Mn3Cr3O8 [R-3m]; GGA-PBE (remark: not the ground state); mean atomic volume: 11.1 Å^3/atom
Ga<sub>3</sub>AlO<sub>6</sub> [R3]; PET-OMAD-S (machine-learned potential); mean atomic volume: 9.4 Å^3/atom
1T-chromium diselenide, uniaxial [11-20] strain of +2%; rVV10; mean atomic volume: 21.0 Å^3/atom
W<sub>2</sub>B (ditungsten boride) [I4/mcm]; GGA-PBEsol; mean atomic volume: 12.2 Å^3/atom [lab value: volume 12.26 Å³/atom (diffraction)]
cinnabar-type cadmium telluride, +1.5% (10-10) biaxial strain; GGA-PBE; mean atomic volume: 32.4 Å^3/atom [lab value: unstrained CdTe (F-43m): volume 34.01 Å³/atom (diffraction)]
V<sub>5</sub>CN<sub>4</sub> [R-3m], +2% (11-20) biaxial strain; PET-OMAD-S (machine-learned potential); mean atomic volume: 8.7 Å^3/atom
SrKCO<sub>3</sub>F [P-6m2]; CHGNet 0.3.0 (machine-learned potential); mean atomic volume: 16.6 Å^3/atom [lab value: volume 16.07 Å³/atom (293 K, diffraction)]
Bi<sub>2</sub>In<sub>3</sub>Ag<sub>3</sub> [Pm], -2% (001) biaxial strain; r²SCAN; mean atomic volume: 24.7 Å^3/atom
ferroelectric LiNbO3 [R3c], -0.8% uniaxial strain along [0001]; GGA-PBEsol; mean atomic volume: 10.5 Å^3/atom [lab value: unstrained LiNbO3 (R3c): volume 10.62 Å³/atom (293 K, diffraction)]
anti-ThCr2Si2-type Er2BiO2 [I4/mmm]; MACE-MPA-0 (machine-learned potential); mean atomic volume: 20.4 Å^3/atom
MoWO<sub>6</sub> [P4/nmm], -1% (001) biaxial strain; SevenNet-l3i5 (machine-learned potential); mean atomic volume: 14.5 Å^3/atom
W2SSe3 [P3m1], -1.5% uniaxial strain along [1-100]; vdW-DF-C09; mean atomic volume: 19.3 Å^3/atom
NiO (nickel oxide) [P4<sub>2</sub>/mmc], uniaxial [100] strain of +2%; LDA; mean atomic volume: 9.3 Å^3/atom [lab value: unstrained NiO (Fm-3m): volume 9.11 Å³/atom (diffraction)]
Ti<sub>4</sub>C<sub>3</sub>N [R-3m], -2% (0001) biaxial strain; CHGNet 0.3.0 (machine-learned potential); mean atomic volume: 9.8 Å^3/atom
PbSn4S5 [I4/mmm], -0.75% biaxial strain in the (001) plane; r²SCAN; mean atomic volume: 24.5 Å^3/atom
Fe<sub>3</sub>MoGe<sub>4</sub> [R3]; GGA-PBEsol; mean atomic volume: 13.1 Å^3/atom